{"compound": "CrB-type scandium monosilicide", "space_group": "Cmcm, No. 63", "method": "revTPSS", "E_form [eV/atom]": -0.94}
{"compound": "alpha-calcium tetraborate", "experimental value": "formation enthalpy = -798.8 kcal/mol (single crystal, 298 K)", "method": "DFT (PBEsol)", "E_form [eV/atom]": -2.69}
{"compound": "calcite-type iron borate", "method": "rev-vdW-DF2", "remark": "in its own antiferromagnetic order", "net spin moment [Bohr magnetons per atom]": 0.00}
{"compound": "monoclinic MoO2", "space_group": "P21/c", "experimental value": "formation enthalpy = -588.9 kJ/mol (298 K)", "method": "vdW-DF-cx", "E_form [eV/atom]": -2.05}
{"compound": "CaMg2", "space_group": "P63/mmc, No. 194", "experimental value": "a = 6.22, c = 10.1 Å (MgZn2 type (C14))", "method": "BEEF-vdW", "unit cell dimension a [angstrom]": 6.274, "c-axis lattice parameter [angstrom]": 10.070}
{"compound": "zinc-blende cadmium selenide", "space_group": "F-43m, No. 216", "experimental value": "CdSe (P63mc): volume = 28.05 Å³/atom (diffraction)", "method": "revPBE+D3", "volume [Å^3/atom]": 28.2}
{"compound": "bismuth oxyiodate", "space_group": "Pca21, No. 29", "method": "r²SCANh", "E_form [eV/atom]": -0.74}
{"compound": "TmPt3", "space_group": "Pm-3m, No. 221", "experimental value": "formation enthalpy = -364.4 kJ/mol (powder, direct synthesis calorimetry)", "method": "rVV10", "E_form [eV/atom]": -1.06}
{"compound": "NiAs-type PtSn", "method": "r²SCAN+rVV10", "crystal cohesive energy [eV/atom]": 5.41}
{"compound": "C15 YFe2", "space_group": "Fd-3m, No. 227", "system": "r²SCAN-relaxed geometry", "method": "RPA", "crystal cohesive energy [eV/atom]": 4.28}
{"compound": "B33 ZrNi", "space_group": "Cmcm, No. 63", "experimental value": "formation enthalpy = -101 kJ/mol (298 K, direct synthesis calorimetry)", "method": "optB86b-vdW", "E_form [eV/atom]": -0.49}
{"compound": "Fe3Al2Si3O12", "space_group": "Ia-3d, No. 230", "method": "BEEF-vdW", "calculated smallest valence-to-conduction band separation at the same k-point [eV]": 0.25}
{"compound": "double perovskite Ca2AlNbO6", "method": "r²SCAN+rVV10", "crystal cohesive energy [eV/atom]": 6.55}
{"compound": "siderite (FeCO3)", "space_group": "R-3c", "experimental value": "static permittivity = 6.78 (siderite, natural mineral)", "method": "HSE06 hybrid DFT", "static dielectric constant ε_0": 7.9}
{"compound": "barium sulfate", "space_group": "Pnma, No. 62", "experimental value": "a = 8.884, b = 5.457, c = 7.157 Å (diffraction, on the paper's own axes)", "method": "optB88-vdW", "unit cell dimension a [angstrom]": 8.893, "b [angstrom]": 5.461, "c-axis lattice parameter [angstrom]": 7.172}
{"compound": "sperrylite (platinum diarsenide)", "experimental value": "formation enthalpy = -176 kJ/mol (give or take 0.051, at 298 K, from decomposition pressures by torsion effusion)", "method": "AM05", "E_form [eV/atom]": -0.55}
{"compound": "TbB4", "space_group": "P4/mbm", "experimental value": "bulk modulus = 176.1 GPa (powder, 295 K, diamond-cell XRD to 10 GPa)", "method": "HSE06+D3", "bulk elastic modulus [GPa]": 197}
{"compound": "tetragonal thallium indium diselenide", "space_group": "I4/mcm, No. 140", "experimental value": "a = 8.084, c = 6.844 Å (TlSe type, 298 K, X-ray powder diffraction)", "method": "SCAN", "unit cell dimension a [angstrom]": 8.144, "c-axis lattice parameter [angstrom]": 6.882}
{"compound": "cubic barium fluoride", "space_group": "Fm-3m, No. 225", "experimental value": "C44 = 25.42 GPa", "method": "optB86b-vdW", "C33 [GPa]": 91.8, "C44 [GPa]": 24.5, "C66 [GPa]": 24.5}
{"compound": "YbAl2", "space_group": "Fd-3m", "method": "r²SCAN0", "volume [Å^3/atom]": 20.8}
{"compound": "HT-lithium cobalt oxide", "method": "r²SCANh", "calculated smallest valence-to-conduction band separation at the same k-point [eV]": 3.50}
{"compound": "orthorhombic CuGeO3", "space_group": "Pmma", "experimental value": "electronic permittivity = 3.5 (along x, axis labelled x in source)", "method": "HSE06+D3", "high-frequency dielectric constant": 3.43}
{"compound": "spinel-type potassium tetracyanomercurate", "experimental value": "a = 12.786 Å (cubic)", "method": "AM05", "unit cell dimension a [angstrom]": 12.956}
{"compound": "Y3Ga5O12", "space_group": "Ia-3d", "experimental value": "optical gap = 5.5 eV (295 K, absorption onset)", "method": "r²SCANh", "calculated smallest valence-to-conduction band separation at the same k-point [eV]": 5.22}